Q: What does DFT (r2SCAN) give for ordered CuIn₀.₅Ga₀.₅O₂ (space group P2/m, no. 10) (remark: doubtful: it includes the strain energy of another functional's geometry)?
A: The formation energy is -1.41 eV per atom.

Task: estimate the hybrid DFT (HSE06) result for ordered Sr₀.₅Ca₀.₅HfO₃ (space group Fm-3m, no. 225).
Answer: calculated smallest direct gap 5.341 eV

Task: estimate the PET-OMat-S (machine-learned potential) result for TaVN₂ (space group P-6, no. 174) (shear strain of +3.6% between the [1-100] and [11-20] directions).
Answer: energy relative to the unstrained cell 5.363 meV/atom and shear stress 4.577 GPa

Task: estimate the PET-MAD-S 1.6 (machine-learned potential) result for HfWO₅ (space group I4mm, no. 107).
Answer: lowest optical phonon at the zone centre (negative if imaginary) -165.2 cm⁻¹

Q: What does DFT (PBEsol) give for HfTi3O8 (space group C2/m) (+1% biaxial strain in the (100) plane)?
A: The energy relative to the unstrained cell is 2.100 meV/atom and the mean in-plane stress, positive in tension is 3.285 GPa.

Q: What does DFT (r2SCAN) give for HfZr2TiSi4 (space group Pm)?
A: The density of states within about 0.2 eV of the Fermi level is 0.252 states/eV per atom.

Task: estimate the rSCAN result for ordered In₀.₈Ga₀.₂P₀.₄As₀.₆ (space group R3m, no. 160) (remark: doubtful: it includes the strain energy of another functional's geometry).
Answer: formation energy -0.36 eV per atom

In the lab, unstrained KSnS2 (R-3m) shows a = 3.67, c = 25.61 Å (diffraction).
Q: What does DFT (PBEsol) give for KSnS₂ (space group R-3m, no. 166) ([0001] axis strained uniaxially by +1%)?
A: The lattice constant a is 3.927 Å, the lattice constant c is 22.34 Å, the density is 3.705 g/cm³, the mean distance to the nearest neighbour is 2.835 Å, the shortest distance from K to its first shell of neighbours is 3.169 Å and the longest distance from K to its first shell of neighbours is 3.169 Å.